DFT results

| Compound | Symmetry | Theory | Remark | Magnetization M [μ_B/atom] | experiment |
|---|---|---|---|---|---|
| AgInSe3Zn | Cm, monoclinic | DFT-HSE06 | - | 0.00 | - |
| AgSn2Se3 | Immm | r²SCAN+rVV10 | - | 0.00 | - |
| AlFe3Si2 | P-3m1, trigonal | DFT-r2SCAN | - | 0.00 | - |
| Sr3Rh2O7 | Ccce | DFT-r2SCAN | the magnetic order is undecided | 0.17 | - |
| Ag8Ga7InO16 | C2/m, monoclinic | r²SCANh | - | 0.00 | - |
| Sr2CoGe2O7 | P-421m | r²SCAN+U | - | 0.00 | saturation moment per atom 0.275 μB (in a saturating field, along c, 1.4 K, pulsed-field magnetization) |
| V20FeSi4C7 | Cmm2 | DFT-r2SCAN | the magnetic order is undecided | 0.05 | - |
| MoSi8As7S8 | P1 | r²SCAN+rVV10 | the magnetic order is undecided | 0.12 | - |
| Al2MoO6 | Pbcn, orthorhombic | r²SCAN+U | - | 0.00 | - |
| BeS4Y5 | I4/m, tetragonal | DFT-r2SCAN | - | 0.00 | - |
| calcium metasilicate (CaSiO3) | Imma, orthorhombic | DFT-HSE06 | - | 0.00 | - |
| Ba4Hf3O10 | I4/mmm, tetragonal | DFT-r2SCAN | - | 0.00 | - |